compound  space group  theory  result  experiment
rock salt rubidium bromide  Fm-3m, No. 225  optB86b-vdW  longitudinal acoustic velocity (vL) 2.68 km/s; transverse acoustic velocity 1.45 km/s; TD 130 K  longitudinal speed of sound 2.591 km/s (isotropic speed), transverse speed of sound 1.387 km/s (rock salt, single crystal, 295 K, Hill average of single-crystal constants, ultrasonic pulse), Debye temperature 131 K
B2 ZrRu  -  SCAN  unit-cell parameter a 3.255 Å  a = 3.25 Å (diffraction)